Computed values

trigonal In2AgAu3Sn3 [P3m1], in the In2CuAu3Sn3 lattice by HSE06 (remark: doubtful) -> density of states within about 0.2 eV of the Fermi level 0.251 states/eV per atom
triclinic C4H5N3S [P-1] by r²SCAN+D3(BJ) -> volume 10.5 Å³ per atom [experiment: volume = 10.78 Å³/atom (113 K, diffraction)]
orthorhombic Ta2W3C2N3 [Amm2], under biaxial strain of -4.5% in the (010) plane, other dimensions fixed by r²SCAN -> mean distance to the nearest neighbour 2.122 Å, shortest distance from N to its first shell of neighbours 2.106 Å, longest distance from N to its first shell of neighbours 2.156 Å
tetragonal CsIF [I4/mmm] by PET-MAD-S 1.6 (machine-learned potential) -> energy of formation -2.04 eV per atom
orthorhombic NaIn2Br3 [Immm] by GAM -> hole mass (harmonic mean over directions) 0.666 m_e, shear modulus (Hill average) 4.84 GPa, Young's modulus (Hill average) 13.14 GPa, Poisson's ratio (Hill average) 0.358, longitudinal speed of sound in a polycrystal 2.433 km/s
tetragonal ScPtPd2 [P4/mmm] by r²SCAN -> energy of formation -0.97 eV per atom
tetragonal Sc5Cu4Al [P4/mmm] by HSE06 -> density of states within about 0.2 eV of the Fermi level 0.535 states/eV per atom
tetragonal MgPdAu6 [I4/mmm], under biaxial strain of -0.8% in the (001) plane by BLYP -> density of states within about 0.2 eV of the Fermi level 0.290 states/eV per atom